Computed values

When Bi2CdSe4 [R-3m] is calculated with r2SCAN+rVV10, the atomic volume is 27.2 Å3/atom.
We ran HSE06+D3 on rhombohedral PbO [R3m, No. 160] and found that its theoretical smallest direct band-gap energy Eg,dir is 0.88 eV, its D_calc is 10.24 g cm⁻³ and its energy above the lowest-energy combination of other phases is 214 meV per atom. When PbO (P4/nmm) is measured, the smallest direct gap is 2.84 eV (300 K, optical absorption). When PbO (litharge, P4/nmm) is measured, the density is 9.334 g/cm³ (300 K, X-ray cell volume).
We ran r2SCAN on hexagonal Ti3Fe3GeAs2 [P-62m, No. 189] and found that its highest magnetic moment on any atom is 2.28 μB, its saturation magnetization is 0.00 T, its absolute spin polarisation at the Fermi level is 0.0 % and its ferromagnetic stabilization energy relative to the lowest competing magnetic order is -105 meV per magnetic atom.
We ran r2SCAN+U on monoclinic KScV3O5 [P2/m, No. 10] and found that its heat of formation is -2.49 eV/atom.
We ran r2SCANh on AgP2 [P21/c] and found that its heat of formation is -0.06 eV/atom. Experiment gives it a formation enthalpy of -11 kcal/mol (298 K).
When tetragonal Th3Pt3Bi4 [I4mm, No. 107] is calculated with r2SCAN, the D_calc is 13.15 g cm⁻³, the energy above the lowest-energy combination of other phases is 359 meV per atom, the cohesive energy (E_coh) is 5.07 eV/atom and the density of states at the Fermi energy is 0.83 per eV per atom.
When trigonal Cr4FeBe7 [P-3m1, No. 164] is calculated with r2SCAN, the highest magnetic moment on any atom is 2.69 μB, the saturation magnetization is 0.28 T, the absolute spin polarisation at the Fermi level is 11 % and the ferromagnetic stabilization energy relative to the lowest competing magnetic order is -184 meV per magnetic atom.
When orthorhombic Zr3PdPt2Sn3 [Imm2, No. 44] is calculated with PBE, the D_calc is 9.49 g cm⁻³, the energy above the lowest-energy combination of other phases is 0 meV per atom and the cohesive energy (E_coh) is 5.71 eV/atom.
We ran a calculation of masses (PBEsol's bands fitted to HSE06's, without spin-orbit coupling) on tetragonal CaB2C2 [I4/mcm, No. 140] (carriers: electrons) and found that its effective mass m* of electrons along the axis of smallest mass from the HSE06 hybrid functional is 0.51 m0, its maximum eigenvalue of the electron effective mass tensor at the HSE06 level is 0.60 m0, its conduction-band DOS effective mass from HSE06 is 1.03 m0, its assured m*_DOS,e (HSE06) is 1.03 m0, its electron complexity factor (HSE06) is 2.5 and its assured electron complexity factor (HSE06) is 2.5.
We ran DD-RSH-CAM with spin-orbit coupling on tetragonal Na2LiGaP2 [P-4m2, No. 115] and found that its offset of the lowest direct gap above the band gap calculated with DD-RSH-CAM is 0.00 eV.
When orthorhombic FeOF [Amm2, No. 38] is calculated with r2SCAN+rVV10, the highest magnetic moment on any atom is 3.67 μB, the saturation magnetization is 0.00 T and the ferromagnetic stabilization energy relative to the lowest competing magnetic order is -383 meV per magnetic atom. Experiment gives FeOF (P42/mnm) an ordered moment of 4.8 μB (for Fe, 4.2 K).
When Li7V2O2Br9 [Immm] is calculated with r2SCAN+U+rVV10, the theoretical energy band gap is 1.48 eV.
We ran r2SCAN on hexagonal Ba2CrRuO6 [P6_3mc, No. 186] and found that its atomic volume is 13.2 Å3/atom.
When Ba2Sr5I12 [P-3m1] is calculated with r2SCAN, the heat of formation is -1.83 eV/atom.
We ran r2SCAN+rVV10 on tetragonal LiAlGeSe4 [I-4, No. 82] and found that its D_calc is 4.03 g cm⁻³, its energy above the lowest-energy combination of other phases is 12 meV per atom and its cohesive energy (E_coh) is 3.72 eV/atom.
When trigonal CaMgZnN2 [P3m1, No. 156] is calculated with evGW0 from r2SCAN, the minimum direct band gap (evGW0) is 2.73 eV. Measurements on CaMgZnN2 (alloy, P-3m1) find a band gap of 2.45 eV (300 K, band-to-band photoluminescence peak).
When Co2F7 [C2/c] is calculated with r2SCAN+U, the theoretical energy band gap is 1.13 eV.
We ran r2SCANh on tetragonal ZnInBS4 [I-4, No. 82] and found that its atomic volume is 20.4 Å3/atom.
We ran r2SCAN+U on KO [I4/mmm] and found that its highest magnetic moment on any atom is 0.93 μB, its saturation magnetization is 0.28 T and its ferromagnetic stabilization energy relative to the lowest competing magnetic order is 2.3 meV per magnetic atom.
We ran PBE on rhombohedral YFeCo2 [R-3m, No. 166] and found that its highest magnetic moment on any atom is 2.52 μB, its saturation magnetization is 0.88 T, its absolute spin polarisation at the Fermi level is 45 % and its ferromagnetic stabilization energy relative to the lowest competing magnetic order is 93 meV per magnetic atom.
When orthorhombic CaYCu4 [Imm2, No. 44] is calculated with the RPA on formation and cohesion (on PBEsol's orbitals), the RPA atomization energy per atom is 3.24 eV/atom and the ΔEf^RPA is -0.17 eV/atom.
We ran PBEsol on monoclinic K4PbO3 [Cc, No. 9] and found that its heat of formation is -1.19 eV/atom.
We ran HSE06 on rhombohedral RbGeH3 [R3m, No. 160] and found that its theoretical energy band gap is 2.72 eV.
When orthorhombic KHgCd [Imm2, No. 44] is calculated with r2SCAN, the heat of formation is -0.20 eV/atom.
We ran PBE on LaSc2O4 [Cmcm] and found that its D_calc is 5.38 g cm⁻³, its energy above the lowest-energy combination of other phases is 62 meV per atom, its cohesive energy (E_coh) is 6.87 eV/atom and its density of states at the Fermi energy is 0.24 per eV per atom.
We ran r2SCAN on bütschliite K2Ca(CO3)2 and found that its theoretical energy band gap is 5.14 eV.
We ran r2SCAN on orthorhombic ReOs2 [Pnma, No. 62] and found that its atomic volume is 14.2 Å3/atom.
We ran PBE on MnCr3Te6 [R-3] and found that its magnetic moment per atom is 1.31 μB per atom.
We ran r2SCAN+rVV10 on NaF [Pm-3m] and found that its D_calc is 3.25 g cm⁻³, its energy above the lowest-energy combination of other phases is 135 meV per atom and its cohesive energy (E_coh) is 3.86 eV/atom. In experiments on NaF (Fm-3m), the cohesive energy is 181.8 kcal/mol. In experiments on NaF (villiaumite, Fm-3m), the density is 2.78 g/cm³.
We ran PBE on orthorhombic HfCuSi [Pnma, No. 62] and found that its atomic volume is 15.3 Å3/atom.
When orthorhombic Cs2NiO3 [Cmcm, No. 63] is calculated with r2SCAN+U, the theoretical smallest direct band-gap energy Eg,dir is 0.73 eV.
We ran HSE06 on Be4BP [I41/amd] and found that its theoretical smallest direct band-gap energy Eg,dir is 0.13 eV.